DFT results

| crystal | symmetry | system | method | remark | result | experimental value |
|---|---|---|---|---|---|---|
| Ta8Pd | No. 139 | (100) facet, t_film = 4.8 Å | DFT-PBEsol | doubtful | near-Fermi-level density of states (DOS, window half-width ≈ 0.2 eV) 0.939 states/eV per atom | - |
| L12 FePd3 | - | - | MS-PBEl | - | near-Fermi-level density of states (DOS, window half-width ≈ 0.4 eV) 0.819 states/eV per atom; electron spin polarization in an energy window around E_F -40.56 %; maximum local spin moment 3.464 μ_B | ordered moment = 2.73 μB (ordered AuCu3 type, for Fe) |
| NaBaIrH6 | F-43m | neutral Na-on-Ir antisite, 72-atom cell | DFT (LDA) | - | total magnetization of the cell 2 μ_B; maximum local spin moment 0.194 μ_B | - |
| H2NiSeO5 | C2/c | neutral O vacancy (next to 2 H), 36-atom cell | LDA+U | - | total magnetization of the cell 8 μ_B; maximum local spin moment 1.708 μ_B | - |
| Y6Au5Sn | Cmmm | (010) surface, 22.8 Å film | DFT-HSE06 | - | workfunction 3.42 eV | - |
| TiTaC | No. 160 | neutral Ti-site vacancy (V(Ti)) (site 1 of 2), 24-atom supercell, referenced to the pure elements | r2SCAN+SOC | doubtful: it includes the strain energy of another functional's geometry | energy of formation 4.16 eV | - |
| wolframite-type MgMoO4 | P2/c | Zr substituting for Mo, 25% Zr | r2SCAN+D3(BJ)-ATM | - | total magnetization of the cell 2 μ_B; maximum local spin moment 0.720 μ_B | - |
| Y2RhSi2 | C2/m | - | vdW-DF-cx | - | near-Fermi-level density of states (DOS, window half-width ≈ 0.4 eV) 0.641 states/eV per atom | - |
| CsKAcBiTe4 | No. 10 | - | SCAN | - | formation enthalpy -1.12 eV per atom | - |
| stannite Cu2CdSnTe4 | - | - | DFT-r2SCAN | - | theoretical largest energy gap near the Fermi level 0.491 eV; theoretical E_LUMO − E_HOMO 0.164 eV | - |
| zirconium(IV) sulfide | - | (001)-oriented slab, thickness ~13 Å, O replacing the outermost S atoms | DFT-r2SCAN | - | conduction band minimum below the vacuum level 4.60 eV | - |
| Pb3CdSnTe5 | No. 8 | (010) facet, t_film = 6.7 Å | DFT-r2SCAN | - | γ_surf 0.38 J m-2 | - |
| La2CoPtGe4 | No. 38 | - | vdW-DF | - | theoretical VBM–CBM gap 0.00 eV | - |
| ordered Hg0.2Zn0.8S0.2Te0.8 | No. 160 | - | DFT-r2SCAN | doubtful: the gap is so narrow that the bands may be inverted | electron effective mass m* 0.07 m_0 | - |
| TiV2 | No. 227 | neutral Ti-site vacancy (v(Ti)), periodic cell with 24 atoms | DFT-r2SCAN | - | near-Fermi-level density of states (DOS, window half-width ≈ 0.4 eV) 1.396 states/eV per atom | - |
| Li3CuCl4 | No. 160 | (11-20) facet, t_film = 5.7 Å | HLE16 | - | conduction band minimum below the vacuum level 2.80 eV | - |
| Sc4Ni2ZnGa | R-3m | (10-10) surface, 3.9 Å film | DFT-PBEsol | - | theoretical VBM–CBM gap 0.00 eV | - |
| TiV3Pd8 | No. 12 | - | DFT-r2SCAN | - | near-Fermi-level density of states (DOS, window half-width ≈ 0.4 eV) 0.787 states/eV per atom; alloy formation enthalpy from the Immm parent compounds VPd2 and TiPd2 3.789 meV per atom | - |
| CsMnBiCl6 | No. 149 | - | r2SCAN+rVV10 | doubtful: it includes the strain energy of another functional's geometry | formation enthalpy -1.64 eV per atom | - |
| AgIn4AlTe8 | P-42m | - | TASK | - | theoretical largest energy gap near the Fermi level 1.177 eV; theoretical E_LUMO − E_HOMO 1.177 eV | - |
| CoNi3 | No. 44 | (100) facet, t_film = 3.7 Å | DFT-r2SCAN | - | maximum local spin moment 2.195 μ_B | - |
| wurtzite-stannite MgCu2SiSe4 | - | Si-site Sb (Sb(Si)), substitution level 1/4 | DFT-r2SCAN | - | substitution energy 1.74 eV | - |
| Nb4VIr5 | No. 123 | - | r2SCAN-L | doubtful: it includes the strain energy of another functional's geometry | formation enthalpy -0.55 eV per atom | - |
| SrAgAl2Si | No. 44 | - | HSE12s | - | near-Fermi-level density of states (DOS, window half-width ≈ 0.2 eV) 0.197 states/eV per atom | - |